Computed values

Compound & Space group & System & Method & Remark & Result & experiment \\
\hline
Ba$_{3}$Gd$_{2}$P$_{4}$S$_{16}$ & Pbcn & - & rev-vdW-DF2 & - & formation enthalpy -1.25 eV atom⁻¹ & - \\
antifluorite Rb$_{2}$S & - & - & revTPSS & - & formation enthalpy -1.07 eV atom⁻¹ & formation enthalpy -88 kcal/mol \\
BaMnO$_{3}$ & P6$_{3}$mc & - & HSEsol & - & formation enthalpy -2.43 eV atom⁻¹ & - \\
CdSb & Pbca & - & BEEF-vdW & - & G$_{iso}$ 16.1 GPa; effective isotropic Young modulus Y 41.8 GPa; ν (polycrystalline) 0.298; second-order elastic constant C$_{11}$ 46.3 GPa; second-order elastic constant C$_{12}$ 26.5 GPa; second-order elastic constant C$_{13}$ 22.4 GPa & - \\
EuZnGeS$_{4}$ & Fddd & - & revPBE & - & Eu spin moment 6.80 μ_B & - \\
Eu & Im-3m & - & PBEsol & - & bulk modulus 16 GPa & Eu (bcc, Im-3m): bulk modulus 8.3 GPa (300 K) \\
Bi$_{2}$MnTe$_{4}$ & R-3m & - & B3LYP & it relaxed far from the starting structure & calculated minimum vertical gap between the valence and conduction bands 1.76 eV & band gap 0.17 eV (single crystal, 30 K, infrared interband onset) \\
cubic perovskite BaIrO$_{3}$ & - & - & BEEF-vdW & - & unit-cell parameter a 4.080 Å & a = 4.101 Å (diffraction) \\
ilmenite FeTiO$_{3}$ & - & - & revPBE, under hydrostatic pressure & - & bulk modulus 150 GPa & bulk modulus 170 GPa (ilmenite, 298 K) \\
Cs2Cd3Te4 & Ibam & on the r2SCAN+rVV10 structure & r²SCANh & - & calculated minimum vertical gap between the valence and conduction bands 2.70 eV & band gap 2.45 eV (single crystal, direct, undoped) \\
Cs$_{2}$MgGe$_{3}$Se$_{8}$ & P2$_{1}$2$_{1}$2$_{1}$ & - & MS2 & - & unit-cell parameter a 7.744 Å; lattice parameter b 13.325 Å; length of lattice vector c 17.888 Å & a = 7.663, b = 12.724, c = 17.772 Å (293 K, diffraction, on the paper's own axes) \\
rock salt FeO & - & - & r²SCAN+U & - & longitudinal velocity of sound 6.39 km/s; S-wave velocity V$_{S}$ 3.13 km/s; Debye characteristic temperature 469 K & longitudinal speed of sound 6.35 km/s (rock salt, polycrystal), transverse speed of sound 3.06 km/s (rock salt, polycrystal), Debye temperature 494 K (cubic, 298 K, from elastic constants, Fe1-xO, velocity of sound) \\